Computed values

| crystal | space group | method | volume [Å³ per atom] | experimental value |
|---|---|---|---|---|
| marcasite chromium diantimonide | - | MACE-MPA-0 (machine-learned potential) | 23 | volume 22.59 Å³/atom (diffraction) |
| SrZn2As2 | P-3m1, No. 164 | DFT-PBE | 23 | - |
| yttrium phosphide (YP) | I4/mmm, No. 139 | MACE-MPA-0 (machine-learned potential) | 23 | YP (Fm-3m): volume 22.69 Å³/atom (diffraction) |
| ZrRuNiSi2 | F222, No. 22 | MACE-MPA-0 (machine-learned potential) | 15 | - |
| ZrHf2GeO8 | Pmm2, No. 25 | DFT-PBEsol | 19 | - |
| ScIn2Al3Mg3O12 | Cm, No. 8 | DFT-PBEsol | 11 | - |
| Y2Zr2O7 | Fd-3m | SevenNet-0+D3(BJ) (machine-learned potential) | 13 | - |
| ordered Sc0.75Al0.25N | R-3m, No. 166 | PET-OMat-S (machine-learned potential) | 11 | - |